Simulation summary

We ran r2SCAN+rVV10 on intermetallic V2In [I4/mmm] (under uniaxial strain of +3% in the [001] direction) and found that its atomic volume is 16 Å^3/atom.
We ran mBEEF on Cr3Si-type AlMo3 and found that its atomic volume is 15 Å^3/atom.
Experimentally, unstrained HgO (Imm2) has a volume of 16.13 Å³/atom (diffraction). When hexagonal mercury(II) oxide (+3% (11-20) biaxial strain) is calculated with r2SCAN+D3(BJ), the atomic volume is 17 Å^3/atom.
We ran r²SCAN on TiNiB [Cmcm] and found that its atomic volume is 10 Å^3/atom.
We ran GGA-PBEsol on Ba2CoCu2O2Se2 [I4/mmm] and found that its atomic volume is 18 Å^3/atom.
Experimentally, CuInSe2 (I-42d) has a volume of 24.24 Å³/atom (diffraction). We ran LDA on CuInSe2 [P-4m2] and found that its atomic volume is 23 Å^3/atom.
When In3Al2As4Sb [Imm2] is calculated with r2SCAN+D3(BJ), the atomic volume is 27 Å^3/atom.
When intermetallic HfPt2Au [P4/mmm] is calculated with r²SCAN, the atomic volume is 17 Å^3/atom.
Measurements on ZnSe (P63mc) find a volume of 22.39 Å³/atom (diffraction). We ran Stillinger-Weber (force field) on 2H-zinc selenide and found that its atomic volume is 23 Å^3/atom.
When CdGaAsS [R3m] is calculated with PET-OMAD-S+D3(BJ) (machine-learned potential), the atomic volume is 23 Å^3/atom.
When Ca2SCl2 [P-3m1] is calculated with HSE06+D3(BJ), the atomic volume is 25 Å^3/atom.
When Ca4Po3Te [Pm-3m] (+1.2% (001) biaxial strain) is calculated with PET-MAD-S 1.6 (machine-learned potential), the atomic volume is 35 Å^3/atom.